Calculated properties

## cesium potassium telluride CsKTe (P42/mmc)
DFT-PBEsol results
average electron effective mass: 0.31 m_e

## HfPbSe3Te (P3m1), under biaxial strain of +0.8% in the (0001) plane
r2SCAN+D3(BJ) results
volume per atom: 28.3 Å3/atom

## PtTe5 (P2/m), +1.12% shear strain between [010] and [100]
PET-OMat-S (machine-learned potential) results
remark: without LO-TO splitting
top zone-centre optical mode: 154 1/cm

## rock-salt ZnO (Fm-3m)
DFT (LDA) results
volume per atom: 9.3 Å3/atom
expt.: ZnO (P63mc): volume = 11.90 Å³/atom (293 K, diffraction)

## calcium aluminum carbide CaAl2C2 (P-3m1)
DFT-PBEsol results
volume per atom: 12.8 Å3/atom

## potassium calcium iodide K2CaI4 (C2/m)
SevenNet-l3i5+D3(BJ) (machine-learned potential) results
remark: doubtful: it relaxed to a cell whose proportions differ from the given one's by over 8%
bulk modulus B: 14 GPa

## Co4NiAu intermetallic (P4/mmm)
PBEsol+SOC results
magnetic moment per atom: 1.20 μ_B/atom

## TiW intermetallic (Cmmm)
DFT-r2SCAN results
volume per atom: 16.0 Å3/atom

## HfSn2PtS8 (C2/m), +3% biaxial strain in the (100) plane
DFT-r2SCAN results
strain energy: 8.558 meV per atom
average in-plane stress (σxx + σyy)/2 (tensile > 0): 1.899 GPa

## MgTe (F-43m)
DFT-r2SCAN results
volume per atom: 33.7 Å3/atom
expt.: MgTe (P63mc): volume = 32.42 Å³/atom (diffraction)

## zincblende MgSe, biaxially strained by +1.6% in the (001) plane, cell otherwise fixed
DFT-PBEsol results
strain energy: 3.984 meV per atom
average in-plane stress (σxx + σyy)/2 (tensile > 0): 1.517 GPa

## cesium potassium gold antimonide CsKAuSb (Ama2)
MACE-MPA-0 (machine-learned potential) results
ΘD (elastic): 109.7 K

## NaBeP (P-6m2)
DFT (LDA) results
bulk modulus B: 57 GPa

## Mg4InGaNb2N8 (Pm)
HSE06+BSE results
binding energy Eb of the lowest-energy direct exciton: 0.506 eV
n(589 nm) with excitonic effects: 2.489

## Nowotny–Juza LiZnAs, +2% [110] uniaxial strain
SevenNet-l3i5 (machine-learned potential) results
volume per atom: 18.0 Å3/atom

## CaLa2VO6 (R-3)
r2SCAN+rVV10 results
magnetic moment per atom: 0.10 μ_B/atom